First-principles data

According to DFT (PBEsol), Cr3Ge (chromium germanide) (Cmmm, No. 65) has a ρ of 7.886 g/cm3, a mean nearest-neighbour distance of 2.409 angstrom, a cell length a of 2.948 angstrom, a unit cell dimension b of 4.218 angstrom, a unit-cell parameter c of 7.743 angstrom and a shortest Cr nearest-neighbor distance of 2.385 angstrom. Experimentally, Cr3Ge (cubic, Pm-3n) has a density of 7.68 g/cm³.
According to MACE-MPA-0 (machine-learned potential), ordered NiAs0.5Sb0.5 (P-6m2, No. 187) has an enthalpy of formation of -0.3 eV/atom.
According to r²SCANh, Na2S3 (sodium sulfide) (Cmc21, No. 36) has a calculated Eg of 2.2 eV.
According to DFT (PBE), BiPd (Cmc21) (+0.5% uniaxial strain along [100]) has a longest Bi bond length in the first coordination shell of 3.304 angstrom and an avg. transverse strain εT of -0.220 %.
At the DFT (r2SCAN) level, AgIn (C2/m) (+3% biaxial strain in the (001) plane, other dimensions held) shows a mean nearest-neighbour distance of 2.881 angstrom, a minimum distance from In to its nearest neighbors of 2.881 angstrom and a longest In bond length in the first coordination shell of 3.195 angstrom.
According to MACE-MPA-0 (machine-learned potential), Rb4SnO4 (P-1) (+3% uniaxial strain along [100]) has a volume per atom of 24 Å3/atom. When unstrained Rb4SnO4 (P-1) is measured, the volume is 22.45 Å³/atom (293 K, diffraction).
According to HSE06@PBE, wurtzite GaP (P63mc) (-1.5% biaxial strain in the (0001) plane) has a calculated Eg of 2.1 eV. Experimentally, GaP (P63mc) has a band gap of 2.19 eV (nanostructure, film, 10 K, photoluminescence excitation).
According to DFT-LDA, a sheet of BiSbS3 (+0.8% biaxial strain in its plane) (remark: doubtful) has an electron affinity of 5.6 eV.
According to DFT-LDA, rock-salt SnTe (Fm-3m, No. 225) (biaxially strained by +1% in the (001) plane) has a calculated Eg of 0.0 eV. When unstrained SnTe (NaCl type, Fm-3m) is measured, the band gap is 0.3 eV.
At the PBE+D3(BJ) level, HfSTe (P3m1) (-1% uniaxial strain along [11-20]) shows an avg. transverse strain εT of 0.179 %.
At the DFT (r2SCAN) level, PtAgCuTa intermetallic (Pmmm, No. 47) (remark: doubtful: it includes the strain energy of another functional's geometry) shows an enthalpy of formation of 0.0 eV/atom.
At the GFN1-xTB (tight binding) level, Ti8CN3 (C222) (+3% biaxial strain in the (001) plane, other dimensions held) shows a strain-induced change in total energy of 30.68 meV atom⁻¹ and an average in-plane stress (tensile positive) of 11.36 GPa.
At the PET-OMat-S (machine-learned potential) level, RuIr3Si8 (ruthenium iridium silicide) (Cmmm, No. 65) (remark: without LO-TO splitting) shows a highest optical phonon frequency at Γ of 366 1/cm.
According to DFT (r2SCAN), 6H-SiC (P63mc, No. 186) (initial structure: P63mc) has an energy per atom referenced to the Pmma structure of -905.8 meV atom⁻¹.
According to PBEsol+D3(BJ)+SOC, AgCuAl intermetallic (Imm2, No. 44) (at a pressure of 3 GPa) has a N(E) within ~0.2 eV of EF of 0.221 states/eV per atom and an average Fermi velocity of 10.97 10⁵ m/s.
At the DFT (PBEsol) level, LiGaS2 (lithium gallium sulfide) (P3m1, No. 156) (remark: doubtful) shows a static relative permittivity of 10.
According to r²SCAN+D3(BJ), ZnSeCl (P21/m) (remark: doubtful) has a N(E) within ~0.2 eV of EF of 0.131 states/eV per atom.
At the DFT (r2SCAN) level, rutile TiO2 (-0.8% uniaxial deformation along [001]) shows a static relative permittivity of 344. In the lab, unstrained TiO2 (rutile, P42/mnm) shows a static permittivity of 85 (ceramic, 99.5% TiO2).
According to DFT (PBE), perovskite LaInO3 (-0.75% uniaxial deformation along [010]) has a cell length a of 6.026 angstrom, a unit cell dimension b of 8.284 angstrom, a unit-cell parameter c of 5.782 angstrom, a ρ of 6.944 g/cm3, a mean nearest-neighbour distance of 2.232 angstrom and a minimum distance from O to its nearest neighbors of 2.191 angstrom. Measurements on LaInO3 (Pnma) find a = 5.932, b = 8.214, c = 5.718 Å (powder XRD, on the paper's own axes).
According to GLLB-SC, ordered Ge0.5Si0.5O2 (P21, No. 4) (at a pressure of 8 GPa) has a calculated Eg of 7.8 eV.
At the DFT (PBEsol) level, MnCoNi6 intermetallic (P4/mmm, No. 123) (biaxially strained by +1.6% in the (001) plane) shows a total magnetic moment per atom of 1.1 μB per atom.
At the rev-vdW-DF2 level, Ga2SbCl (P-6m2, No. 187) shows a volume per atom of 29 Å3/atom.
According to SevenNet-0 (machine-learned potential), Cd3ZnSe4 (P-43m) has a volume per atom of 28 Å3/atom.
At the DFT (PBEsol) level, MnFe3Co4 (Cm) shows a near-EF spin polarization of -28.44 % and a highest spin moment of any atom of 2.589 Bohr magnetons.
At the PBE+D3(BJ) level, MoPtS4 (molybdenum platinum sulfide) (P-6m2, No. 187) (uniaxially strained by +1.6% along [11-20], zero transverse strain) shows a N(E) within ~0.2 eV of EF of 0.519 states/eV per atom, a strain-induced change in total energy of 1.557 meV atom⁻¹ and a stress along the uniaxial loading direction (positive for tension) of 2.088 GPa.
At the r²SCAN+rVV10 level, NbWMo2S8 (niobium tungsten molybdenum sulfide) (Pmm2, No. 25) shows a N(E) within ~0.4 eV of EF of 0.268 states/eV per atom.
According to DFT (r2SCAN), ordered Ge0.5Si2.5N4 (R-3m, No. 166) has a static relative permittivity of 13.
According to MACE-MPA-0+D3(BJ) (machine-learned potential), trigonal Se (P3221, No. 154) (biaxially strained by -3.6% in the (0001) plane, cell otherwise fixed) (remark: doubtful: it relaxed to a cell whose proportions differ from the given one's by over 8%) has a lowest Γ-point phonon frequency excluding acoustic modes (imaginary reported as negative) of 92.52 1/cm.
According to r²SCAN+rVV10, W4Se5Te3 (P3m1) (-0.75% biaxial strain in the (0001) plane) has a calculated direct band gap of 0.672 eV.
At the DFT (PBEsol) level, LaYAl2O6 (I-42m) shows a harmonic average of the effective mass of holes over crystal directions of 1.060 m₀.
According to HSE06@PBE, ordered Si0.75Sn0.25 (P-4m2, No. 115) (biaxially strained by -0.8% in the (001) plane) has a calculated Eg of 0.7 eV.
According to DFT-LDA, HfWGeSiO8 (P-1, No. 2) has a volume per atom of 10 Å3/atom.